Task: estimate the GLLB-SC result for octalithium plumbate (Li₈PbO₆) (space group R3̄).
Answer: electron band mass 0.82 m_e

Task: estimate the PET-OMat-S (machine-learned potential) result for L10 AuCu (space group P4/mmm) (under biaxial strain of +1.5% in the (001) plane).
Answer: mean atomic volume 15 A^3/atom
Measurements on unstrained AuCu (P4/mmm) find a volume of 14.39 Å³/atom (diffraction).

Task: estimate the PET-OMat-S (machine-learned potential) result for HfNbC₂ (space group P4/mmm).
Answer: formation energy -0.8 eV atom⁻¹

Task: estimate the PBEsol result for InAlP2 (space group P-4m2) (+0.8% biaxial strain in the (100) plane).
Answer: electron band mass 0.34 m_e

Task: estimate the PET-MAD-S 1.6 (machine-learned potential) result for NbTi₃N₄ (space group P4/mmm) (remark: without LO-TO splitting).
Answer: highest-frequency Γ mode without LO–TO splitting 553 cm⁻¹

Task: estimate the PBEsol result for AlB2-type yttrium diboride (under an applied pressure of 4 GPa) (remark: without LO-TO splitting).
Answer: highest-frequency Γ mode without LO–TO splitting 651 cm⁻¹

Task: estimate the PBEsol result for O3-NaRhO₂ (under biaxial strain of +1% in the (0001) plane).
Answer: elastic tensor component C33 155.4 GPa, elastic tensor component C44 55.83 GPa, ΔE vs. the undeformed cell 1.924 meV/atom, average in-plane normal stress (+ tensile, − compressive) 3.060 GPa, Poisson's ratio (Hill) 0.259 and polycrystalline longitudinal elastic wave velocity v_l 5.998 km/s

Q: What does PBE give for LiCoSe₂ (space group R3̄m)?
A: The mean atomic volume is 17 A^3/atom.

Q: What does PBEsol give for Ti2RuAl (space group P3m1)?
A: The density of states within about 0.2 eV of the Fermi energy is 0.823 states/eV per atom, the Fermi velocity averaged over the Fermi surface is 2.647 10⁵ m/s, the G_Hill is 54.99 GPa, the Young's modulus E in the Hill approximation is 146.1 GPa, the elastic tensor component C11 is 205.1 GPa and the elastic tensor component C12 is 96.27 GPa.

Q: What does PBEsol give for indium mononitride (InN) (space group F4̄3m)?
A: The G_Hill is 52.70 GPa, the Young's modulus E in the Hill approximation is 139.9 GPa, the elastic tensor component C11 is 172.0 GPa, the elastic tensor component C12 is 115.9 GPa, the elastic tensor component C44 is 80.29 GPa and the Poisson's ratio (Hill) is 0.327.

Task: estimate the PBEsol on HSE06 bands + SOC result for Al₂AsSb (space group P4̄m2) (under biaxial strain of -1% in the (001) plane) (remark: doubtful).
Answer: μ_h (300 K, directional average) 655.6 cm²/Vs, μ_h (strain-plane average, 300 K) 756.9 cm²/Vs and component of the hole mobility tensor normal to the strained plane at 300 K 453.0 cm²/Vs

Q: What does PBEsol give for Hf₂CN (space group R3m)?
A: The phonon-limited basal-plane resistivity at 300 K is 16.20 μΩ·cm, the phonon-induced electrical resistivity in the c direction at 300 K is 14.48 μΩ·cm, the EPC constant λ is 0.287 and the electronic MFP λ_e (T = 300 K) is 10.50 nm.

Q: What does PBEsol give for Cu4I3Br (space group P-43m)?
A: The crystal density is 5.897 g/cm3, the mean nearest-neighbour (NN) spacing is 2.505 angstrom, the unit cell dimension a is 5.860 angstrom, the average distance from Br to its 4 nearest neighbors is 2.472 angstrom and the average distance from I to its 4 nearest neighbors is 2.560 angstrom.

Task: estimate the LDA result for Li₂AuGe (space group F4̄3m).
Answer: formation energy -0.6 eV atom⁻¹

Task: estimate the PBEsol result for B2 PdMg.
Answer: mean atomic volume 16 A^3/atom
Experiment gives PdMg (Pm-3m) a volume of 15.78 Å³/atom (diffraction).

Task: estimate the r2SCAN result for YScGa₂N₄ (space group P4mm).
Answer: formation energy -1.1 eV atom⁻¹

Task: estimate the CHGNet 0.3.0 (machine-learned potential) result for CuAu-I GaAlAs₂ (ε_[001] = +1.6%, uniaxial).
Answer: ΔE vs. the undeformed cell 0.263 meV/atom and axial stress under uniaxial loading (tensile positive) 0.215 GPa

Task: estimate the r2SCAN result for C15 YIr₂.
Answer: mean atomic volume 18 A^3/atom
When it is measured, the volume is 17.58 Å³/atom (diffraction).

Task: estimate the PBEsol+D3(BJ) result for hexagonal lanthanum sesquioxide (space group P3̄m1).
Answer: theoretical E_g^dir 3.865 eV
Measurements on La2O3 (C-form, Ia-3) find an optical gap of 5.6 eV (film, onset of strong absorption, UV absorption edge).

Q: What does PET-OMAD-S (machine-learned potential) give for VWC (space group Pmn2₁)?
A: The formation energy is -0.4 eV atom⁻¹.

Task: estimate the PET-OMat-S (machine-learned potential) result for RhPtRuAl₃ (space group P4mm).
Answer: formation energy -0.9 eV atom⁻¹

Q: What does PW91 give for hexagonal nickel monotelluride?
A: The density of states within about 0.2 eV of the Fermi energy is 0.608 states/eV per atom.

Task: estimate the EAM (force field) result for titanium monoaluminide (TiAl) (space group P6̄m2) (superlattice, 1/1 stacking).
Answer: mean atomic volume 18 A^3/atom

Q: What does PBE give for B1 strontium monotelluride?
A: The Poisson's ratio (Hill) is 0.241, the polycrystalline longitudinal elastic wave velocity v_l is 3.553 km/s, the transverse elastic wave velocity in the polycrystal is 2.076 km/s and the θ_D from elastic constants is 204.1 K.

Q: What does rSCAN give for CdZnS2 (space group P3m1)?
A: The theoretical VBM–CBM gap is 1.9 eV.

Q: What does PET-OMAD-S (machine-learned potential) give for MoCu (space group P4/nmm)?
A: The mean atomic volume is 14 A^3/atom.

Task: estimate the r2SCAN result for rocksalt lanthanum monotelluride.
Answer: density of states within about 0.2 eV of the Fermi energy 0.694 states/eV per atom, Fermi velocity averaged over the Fermi surface 6.481 10⁵ m/s, G_Hill 23.13 GPa, Young's modulus E in the Hill approximation 61.26 GPa, elastic tensor component C11 144.9 GPa and elastic tensor component C12 14.71 GPa

Q: What does PET-OMat-S (machine-learned potential) give for MgCuP (space group P63/mmc)?
A: The bulk elastic modulus is 88 GPa.

Q: What does PBE give for HfTaC₂ (space group P4/nmm)?
A: The formation energy is -0.8 eV atom⁻¹.

Task: estimate the LDA result for AlB₂N₂P (space group P3m1) (biaxially strained by +1.5% in the (0001) plane, cell otherwise fixed).
Answer: ΔE vs. the undeformed cell 6.224 meV/atom and average in-plane normal stress (+ tensile, − compressive) 6.912 GPa

Q: What does PBEsol give for B2 LuAu (space group Pm3̄m)?
A: The density of states within about 0.2 eV of the Fermi energy is 0.479 states/eV per atom, the Fermi velocity averaged over the Fermi surface is 7.145 10⁵ m/s, the direction-averaged ω_p is 5.901 eV and the direction-averaged ρλ is 11.37 10⁻¹⁶ Ω m².

Q: What does PBEsol give for PdIn (space group Pm3̄m)?
A: The mean atomic volume is 17 A^3/atom.